Crystal	Space group	System	lab value	Theory	Remark	Result
Pt1 Rb2 S2	Immm, orthorhombic	fixed K₂PtS₂ cell	-	HSE06	-	theoretical min. direct gap 3.105 eV
W4Rh	I4/mmm	-	-	MACE-MPA-0 (machine-learned potential)	-	lowest zone-center optical phonon frequency (negative if imaginary) 66.91 cm^-1
Ag3 Cl4 Cu1	I-42m, tetragonal	biaxially strained by +3.6% in the (100) plane	-	MACE-MPA-0 (machine-learned potential)	-	strain energy Es 3.072 meV/atom; average of the two in-plane principal stresses (tension taken as positive) 0.564 GPa
Hf2GaN	R3m	-	-	r2SCAN	-	ρph(300 K) in the ab plane 19.67 uOhm cm; c-axis ρe-ph at 300 K 39.01 uOhm cm; EPC constant λ 0.390; electronic mean free path at T = 300 K 7.164 nm
Ge3 S1 Se2	P-1, triclinic	-	-	r2SCAN+rVV10	-	calculated density 4.916 g cm⁻³; mean nearest-neighbor separation 2.462 Å; a-axis lattice constant 6.419 Å; lattice parameter b 6.419 Å; lattice constant c 8.007 Å; average distance d_avg from Se to the 3 nearest atoms 2.546 Å
Ag1 Cl3 Mg1	R-3, rhombohedral	-	-	PBEsol	-	lowest zone-center optical phonon frequency (negative if imaginary) 29.69 cm^-1; average high-frequency dielectric constant 3.659; static refractive index n(0) averaged over directions 1.913; optical birefringence (extraordinary minus ordinary) -0.022
Co1 Cu1 Pd1	Imm2, orthorhombic	-	-	LDA	-	average volume per atom 12 Å^3/atom
zincblende MgTe	-	uniaxial strain ε = +1.6% along [001]	unstrained MgTe (F-43m): band gap 3.6 eV	DSH	-	theoretical min. direct gap 3.669 eV
C2 Sc4 Se1 Sn1	P-6m2, hexagonal	-	-	MACE-MPA-0 (machine-learned potential)	-	Hill shear modulus 66.65 GPa; E_VRH 161.3 GPa; elastic stiffness coefficient c11 193.0 GPa; elastic stiffness coefficient c12 55.81 GPa; elastic stiffness coefficient c13 38.85 GPa; elastic stiffness coefficient c33 181.8 GPa
Ba1 Co1 O2	Cmcm, orthorhombic	-	Ba1 Co1 O2 (P3121): volume 16.62 Å³/atom (diffraction)	r2SCAN+rVV10	-	average volume per atom 16 Å^3/atom
CdHgZn2S4	I-42m	-	-	PET-OMat-S (machine-learned potential)	-	formation energy per atom -0.6 eV atom⁻¹
NiCdGa	Amm2	-	-	r2SCAN	-	calculated density 7.866 g cm⁻³; mean nearest-neighbor separation 2.522 Å; a-axis lattice constant 4.257 Å; lattice parameter b 5.542 Å; lattice constant c 8.620 Å; average nearest-neighbor distance at the 10-coordinate Cd site 2.811 Å
Y2ZrN2	R-3m	-	-	LDA	-	electronic density of states near the Fermi level (within about 0.2 eV) 0.470 states/eV per atom
CsLiHgTe2	I-4m2	-	-	PBEsol	-	K0 21 GPa
Au1 Ga1 O8 Se2	C2/m, monoclinic	-	-	MACE-MPA-0 (machine-learned potential)	doubtful: it relaxed to a cell whose proportions differ from the given one's by over 8%	lowest zone-center optical phonon frequency (negative if imaginary) -83.30 cm^-1
Al1 N3 Sc2	C2/m, monoclinic	-	-	r2SCAN+rVV10	-	average volume per atom 10 Å^3/atom